First-principles data

We ran PET-MAD-S 1.6 (machine-learned potential) on GaCu2 (space group I4/mmm) (remark: without LO-TO splitting) and found that its highest Γ-point phonon frequency is 204 1/cm.
We ran mBJ on zinc germanium nitride (space group R3̄m) (-1.2% isotropic strain within the (0001) plane) and found that its effective mass of electrons is 0.37 mₑ.
When B2 RuGa (space group Pm-3m) is calculated with DFT-PBEsol, the lattice parameter a is 2.989 Å, the mass density is 10.62 g/cm3, the average nearest-neighbor distance is 2.589 Å, the minimum first-shell coordination distance d_min of Ru is 2.589 Å and the d_max from Ru to its first coordination shell is 2.589 Å. Experimentally, RuGa (Pm-3m) has a = 3.01 Å (diffraction).
We ran revPBE+D3 on barium chloride (space group Fm3̄m) (in the SrCl₂ lattice) and found that its modulus of rigidity (Hill average) is 12.69 GPa, its Young's modulus E in the Hill approximation is 35.16 GPa, its single-crystal elastic constant C11 is 75.56 GPa, its single-crystal elastic constant C12 is 39.18 GPa and its single-crystal elastic constant C44 is 9.93 GPa.
When Be₅Pd (space group F4̄3m) is calculated with DFT-PBEsol, the E_f is -0.33 eV per atom.
We ran DFT-HSE06 on ScInN2 (space group P4/mmm) (+5.4% shear strain between [001] and [110]) and found that its calculated energy band gap is 1.46 eV.
We ran PET-OMat-S (machine-learned potential) on PtNiSi4 (space group R-3m) and found that its volume per atom is 14.9 A^3/atom.
We ran DFT-PBEsol on Al₃PSb₂ (space group Imm2) and found that its modulus of rigidity (Hill average) is 33.11 GPa, its Young's modulus E in the Hill approximation is 84.42 GPa, its νH is 0.275, its empirically estimated Vickers hardness is 5.000 GPa and its speed of sound (longitudinal, polycrystalline) is 5.310 km s⁻¹.
When rock-salt strontium telluride is calculated with DFT (LDA), the νH is 0.249, the speed of sound (longitudinal, polycrystalline) is 3.718 km s⁻¹, the S-wave velocity of the polycrystalline material is 2.150 km s⁻¹ and the Debye temperature ΘD from the average sound velocity is 217.7 K.
When B₂NP (space group Cm) (under uniaxial strain of +0.75% in the [010] direction) is calculated with r2SCAN+D3(BJ), the d_max from N to its first coordination shell is 1.547 Å and the mean strain normal to the load axis is -0.103 %.
When LiBC (space group P63/mmc) (-0.5% uniaxial strain along [1-100]) is calculated with DFT-PBEsol, the modulus of rigidity (Hill average) is 136.7 GPa, the Young's modulus E in the Hill approximation is 318.8 GPa, the E(ε) − E(0) is 0.415 meV/atom, the σ (uniaxial, tension positive) is -3.247 GPa and the νH is 0.166.
When HfSiC₂ (space group P3m1) is calculated with MACE-MPA-0 (machine-learned potential) (remark: doubtful: it relaxed to a cell whose proportions differ from the given one's by over 8%), the volume per atom is 13.0 A^3/atom.
We ran MS2 on Ca₃BN₃ (space group P4/mmm) (-3.6% isotropic strain within the (001) plane) and found that its volume per atom is 14.0 A^3/atom. Experimentally, unstrained Ca3BN3 (P4/mmm) has a volume of 14.78 Å³/atom (diffraction).
When IrCuAl₂ (space group P4/mmm) is calculated with DFT (LDA), the volume per atom is 12.8 A^3/atom.
When 3C-gallium phosphide (-0.75% isotropic strain within the (001) plane) is calculated with DFT-PBEsol, the lattice thermal conductivity at room temperature, averaged over x, y and z is 110.3 W m-1 K-1, the phonon thermal conductivity perpendicular to the c-axis at room temperature is 109.4 W m-1 K-1, the lattice contribution to the c-axis thermal conductivity at room temperature is 112.2 W m-1 K-1 and the isotopically pure lattice thermal conductivity κ_pure at room temperature, averaged over x, y and z is 123.8 W m-1 K-1. When GaP (F-43m) is measured, the thermal conductivity is 0.77 W/(cm K) (300 K, n-type). When unstrained GaP (F-43m) is measured, the thermal conductivity is 75.2 W/(m K) (300 K). When unstrained GaP (zincblende, F-43m) is measured, the thermal conductivity is 77 W/(m K) (298 K).
We ran DFT-PBEsol on B₂AlP₂Sb (space group I4̄m2) and found that its K0 is 110 GPa.
We ran DFT-r2SCAN on ordered Hf₀.₅Zr₀.₅C (space group P4/nmm) and found that its E_f is -1.10 eV per atom.
When TlGaPAs (space group R3m) is calculated with DFT-PBEsol, the modulus of rigidity (Hill average) is 32.36 GPa, the Young's modulus E in the Hill approximation is 82.45 GPa, the single-crystal elastic constant C11 is 109.1 GPa, the single-crystal elastic constant C12 is 39.17 GPa, the single-crystal elastic constant C13 is 32.41 GPa and the single-crystal elastic constant C33 is 120.9 GPa.
When HfMoTi₂N₄ (space group I4̄m2) is calculated with DFT-PBEsol, the E_f is -1.49 eV per atom.
We ran DFT-PBEsol on magnesium germanium nitride (space group R3̄m) (under uniaxial strain of -0.8% in the [0001] direction) and found that its K0 is 203 GPa.
We ran DFT-PBEsol on rhombohedral KNbO3 (space group R3m) and found that its lattice parameter a is 5.657 Å, its lattice parameter c is 6.946 Å, its mass density is 4.659 g/cm3 and its average nearest-neighbor distance is 2.072 Å. When KNbO3 (perovskite type) is measured, the density is 4.62 g/cm³ (X-ray cell volume).
We ran WC on AuIn₂ (space group Fm3̄m) and found that its volume per atom is 23.7 A^3/atom. Measurements on it find a volume of 22.91 Å³/atom (diffraction).
When TaNbN2 (space group P-6m2) (2 + 2 superlattice) is calculated with DFT-PBEsol, the DOS within ~0.4 eV of EF is 0.099 states/eV per atom.
When TaSiC2 (space group R3m) is calculated with DFT-r2SCAN, the volume per atom is 12.3 A^3/atom.